Computed values

Calculations on beta-stannous fluoride (+2% uniaxial deformation along [100], cell otherwise fixed) with HSE06@PBE yield a calculated band gap of 4.22 eV.

With HSE06@PBE, we obtain for ordered Ga<sub>0.5</sub>Al<sub>1.5</sub>O<sub>3</sub> [R3, no. 146] (uniaxial strain ∥ [11-20]: -1%) (remark: doubtful: the step to a band edge, which was taken from another method's bands, may not hold here) a calculated band gap of 6.73 eV. When Ga0.5Al1.5O3 (alloy, R-3c) is measured, the band gap is 7.88 eV (film, XPS energy-loss onset).

Calculations on hydrophilite (calcium chloride) with HSE06 yield a calculated band gap of 7.10 eV. Experimentally, CaCl2 (Pnnm) has a band gap of 10.5 eV (single crystal, XPS and quantum yield).

Calculations on an isolated sheet of tungsten diselenide (both in-plane lattice constants changed by +1%) with GGA-PBE yield a calculated band gap of 1.43 eV.

Calculations on Cs<sub>2</sub>AgGaCl<sub>6</sub> [P4/mmm, no. 123] (at 4 GPa) with GGA-PBEsol yield a calculated band gap of 0.00 eV.

Calculations on ordered PbSe<sub>0.5</sub>Te<sub>0.5</sub> [P3m1, no. 156] with GGA-PBE yield a calculated band gap of 0.90 eV. As measured, PbSe0.5Te0.5 (alloy, Fm-3m) has a band gap of 0.3 eV (300 K, optical gap).

Calculations on zinc metasilicate [Ibam, no. 72] (+1% uniaxial deformation along [010], cell otherwise fixed) with HSE06@PBE yield a calculated band gap of 5.38 eV.

Calculations on HfPtSe4 [P2/m] with GW (G0W0 from PBE) yield a calculated band gap of 0.62 eV.

Calculations on Ta<sub>4</sub>Nb<sub>4</sub>SiCN<sub>4</sub> [C222, no. 21] with GGA-PBEsol yield a calculated band gap of 0.00 eV.

With HSE06, we obtain for AgBiO<sub>2</sub> [P4mm, no. 99] a calculated band gap of 0.85 eV.

Calculations on ordered Ga<sub>0.75</sub>Al<sub>0.25</sub>P [Cm, no. 8] with HSE06@PBE yield a calculated band gap of 2.21 eV.

With r2SCAN+rVV10, we obtain for Sc<sub>2</sub>GaAlO<sub>6</sub> [Cm, no. 8] a calculated band gap of 4.58 eV.